1. Th2SrTe5 [I4/mcm]: Slack's formula on r2SCAN+rVV10's elastic constants lattice thermal conductivity at 300 K by Slack's formula 1.6 W/(m K)
2. AgInS2 [Pna21]: DD-RSH-CAM with spin-orbit coupling theoretical band gap 2.18 eV; vs lab value: band gap = 1.98 eV (300 K, polarized electroreflectance)
3. Cu2MgSiTe4 [I-42m]: AMSET without the carriers' screening of phonons (r2SCAN's bands fitted to HSE06's, with spin-orbit coupling) mobility of holes at 300 K by AMSET 218 cm²/(V s), peak power factor with holes at 300 K by AMSET 15.8 μW/(cm K²), Seebeck coefficient with 10¹⁹ holes per cm³ at 300 K by AMSET 271 μV/K, peak figure of merit with holes at 300 K for an assumed lattice 0.36, mobility of holes at 300 K by AMSET along the second-best axis 196 cm²/(V s), rate at which polar phonons scatter holes in the pure crystal at 300 K 15.3 per ps
4. Ba3TmRu2O9 [P63/mmc]: r2SCAN bulk modulus 135 GPa
5. MgLi2H4 [Pbam], temperature: 300, mass of: Li, mass: 2.0: Boltzmann equation in r2SCAN+rVV10, with Li's mass set to 2 share of the lattice thermal conductivity that is tunnelling between modes at 300 K by the Boltzmann equation in r2SCAN, with one element's mass changed 5.06 %, share of the heat-carrying phonons' scattering that is by four-phonon collisions at 300 K by the Boltzmann equation in r2SCAN, with one element's mass changed 8.3 %, free path beyond which half of the heat is carried at 300 K by the Boltzmann equation in r2SCAN, with one element's mass changed 24.6 nm, lattice thermal conductivity along a at 300 K by the Boltzmann equation in r2SCAN, with one element's mass changed 7.49 W/(m K), lattice thermal conductivity along b at 300 K by the Boltzmann equation in r2SCAN, with one element's mass changed 7.90 W/(m K), lattice thermal conductivity along c at 300 K by the Boltzmann equation in r2SCAN, with one element's mass changed 15.01 W/(m K)
6. Y2CaO4 [Cmce]: HSE06 magnetic moment 0.00 μB per atom
7. Ta3AgO8 [Ibam]: r2SCAN volume 11.1 Å³ per atom
8. Zn2IrSc3 [P-3m1]: r2SCAN formation energy -0.69 eV per atom
9. Zr2HfC3 [P-3m1]: r2SCAN phonon-limited resistivity at 300 K 16.2 μΩ cm
10. Y2SbSe [Pmmn]: r2SCAN volume 26.9 Å³ per atom
11. Hg3BeTe4 [P-43m]: r2SCAN lattice thermal conductivity in its best direction at 300 K by the Boltzmann equation in r2SCAN 0.95 W/(m K)
12. Mg2Na3SbO6 [C2/m]: r2SCAN+rVV10 magnetic moment 0.00 μB per atom
13. Y5Ir4Ge10 [P4/mbm], (100) surface: r2SCAN surface energy 1.47 J/m²
14. Sn4LiSe5 [I4/m]: the Boltzmann equation for a metal (on r2SCAN's electron-phonon coupling, with PBEsol's spin-orbit correction) mean free path of electrons at 300 K in r2SCAN, with any correction for spin-orbit coupling 2.7 nm, phonon-limited resistivity at 300 K in r2SCAN, with any correction for spin-orbit coupling 110.96 μΩ cm, resistivity at 300 K of a square wire 8 nm wide in r2SCAN, with any correction for spin-orbit coupling 88.3 μΩ cm, Drude lifetime of the electrons at 300 K 4.0 fs, ratio of the highest to the lowest resistivity by direction in r2SCAN, with any correction for spin-orbit coupling 2.16, phonon-limited resistivity at 300 K along the best direction in r2SCAN, with any correction for spin-orbit coupling 71.25 μΩ cm
15. Ag2ZnSiS4 [Pc]: HSE06 static dielectric constant 8.3
16. ordered Ba0.5Ca0.5F2 [Cmc21], (010)-oriented surface: r2SCAN+rVV10 surface energy 0.60 J/m²
17. Th3B2C3 [P2/m]: r2SCAN phonon-limited resistivity at 300 K 49.4 μΩ cm
18. GaLaTeO6 [P-31c]: r2SCAN lattice thermal conductivity in its best direction at 300 K by the Boltzmann equation in r2SCAN 7.51 W/(m K)
19. Ba2MnO6H6 [P21/c]: r2SCAN+U formation energy -1.84 eV per atom
20. AlZn2CuSe4 [I-42m]: r2SCANh electronic permittivity 6.24, lowest optical vibration at Γ 69 cm⁻¹, highest vibration at Γ, with the longitudinal shift 377 cm⁻¹
21. AlGa2N3 [Cmc21]: r2SCANh static dielectric constant 9.0
22. Fe2O5P [Pnma]: r2SCAN+U formation energy -2.08 eV per atom
23. Ba3Zr2O7 [I4/mmm]: r2SCAN, quasi-harmonic to first order thermal expansion along c at 300 K by r2SCAN 10.5 10⁻⁶/K
24. Mn5MgO8 [I-4m2]: HSE06 theoretical least direct gap 2.79 eV
25. In2Zn5S8 [I-4m2]: Boltzmann equation in r2SCAN share of the lattice thermal conductivity that is tunnelling between modes at 300 K by the Boltzmann equation in r2SCAN 1.61 %, ratio of the lattice thermal conductivity in r2SCAN at 300 K in the best direction to that in the worst 1.07, lattice thermal conductivity in r2SCAN at 300 K in the worst direction 9.69 W/(m K), mean width of the phonons, as a share of their frequency, in r2SCAN at 300 K 1.6 %, mean lattice thermal conductivity at 300 K by the Boltzmann equation in r2SCAN 9.93 W/(m K)
26. In4HgTe2Se [P2/m]: r2SCAN+rVV10 density 7.46 g/cm³, energy above competing phases 48 meV/atom, cohesive energy 2.72 eV/atom, states at Fermi level 0.37 per eV per atom
27. ZnLaCsTe3 [Cmcm]: G₀W₀@r2SCAN (with r2SCAN's spin-orbit coupling added) theoretical least direct gap by G0W0 with spin-orbit coupling 2.51 eV, theoretical excess of the least direct gap over the band gap by G0W0 with spin-orbit coupling 0.00 eV
28. ScAgSe2 [P-3m1]: r2SCAN density 5.92 g/cm³, energy above competing phases 0 meV/atom, cohesive energy 4.27 eV/atom; vs lab value: ScAgSe2 (orthorhombic, AgErSe2 type, P212121): density = 5.33 g/cm³ (X-ray density)
29. Al2SrO4 [P21/m]: r2SCAN formation energy -3.29 eV per atom; vs lab value: Al2SrO4 (P21): formation enthalpy = -554.98 kcal/mol (298 K)
30. Mn6ScGe6 [P6/mmm]: r2SCAN bulk modulus 139 GPa
31. cristobalite-type BPO4 [I-4]: r2SCAN volume 10.5 Å³ per atom; vs lab value: volume = 10.38 Å³/atom (diffraction)
32. Mg2Sc6N [Fm-3m]: r2SCAN density 2.90 g/cm³, energy above competing phases 33 meV/atom, cohesive energy 4.07 eV/atom, states at Fermi level 0.66 per eV per atom